Calculated properties

Within PBE, antiperovskite AlSc<sub>3</sub>C is found to have a formation energy of -0.62 eV atom⁻¹. AgNi<sub>3</sub>N (Pm-3m) was studied in PET-OMat-S (machine-learned potential), where its formation energy equals 0.00 eV atom⁻¹. WGe<sub>2</sub>SiO<sub>8</sub> (Cmm2) was studied in r²SCAN, where its formation energy equals -1.99 eV atom⁻¹. Co<sub>2</sub>Rh (C2/m) was studied in PBE, where its formation energy equals 0.07 eV atom⁻¹. Within r²SCAN, CsPbI<sub>3</sub> (cesium lead triiodide) (P4/mbm) (remark: doubtful: it includes the strain energy of another functional's geometry) is found to have a formation energy of -1.33 eV atom⁻¹. In experiments on CsPbI3 (Pnma), the formation enthalpy is -538.9 kJ/mol, or -1.117 eV/atom (solution calorimetry in DMSO). Within PBE+U, Pb<sub>2</sub>Ni<sub>9</sub>Gd (P4/mbm) is found to have a formation energy of -0.06 eV atom⁻¹. HfGeTiO<sub>6</sub> (Imm2) was studied in r2SCAN+rVV10 (remark: doubtful: it includes the strain energy of another functional's geometry), where its formation energy equals -2.72 eV atom⁻¹. Within r²SCAN, CuMoTi (F-43m) is found to have a formation energy of 0.95 eV atom⁻¹. K4HgP2 (R-3m) was studied in SCAN (remark: doubtful: it includes the strain energy of another functional's geometry), where its formation energy equals -0.50 eV atom⁻¹. Within PBE, SnHfO<sub>4</sub> (I-4) is found to have a formation energy of -2.32 eV atom⁻¹. pyrochlore indium germanate was studied in MS2 (remark: doubtful: it includes the strain energy of another functional's geometry), where its formation energy equals -1.70 eV atom⁻¹. Within r²SCAN, zincblende tin carbide is found to have a formation energy of 0.70 eV atom⁻¹.